Computed values

| Crystal | Symmetry | System | Functional | Result | experimental value |
|---|---|---|---|---|---|
| ReTe2 | Pa-3 | +1.6% (110) biaxial strain | CHGNet 0.3.0 (machine-learned potential) | cell volume per atom 23.9 A^3/atom | - |
| Sc2O3 | R-3m | - | PET-OMAD-S (machine-learned potential) | cell volume per atom 19.4 A^3/atom | Sc2O3 (Ia-3): volume = 11.80 Å³/atom (diffraction) |
| TiHf3O8 | Pmm2 | - | DFT-LDA | cell volume per atom 10.3 A^3/atom | - |
| MnNa5O4 | Pmn21 | spin polarisation off | PW91 | calculated energy gap 0.00 eV | - |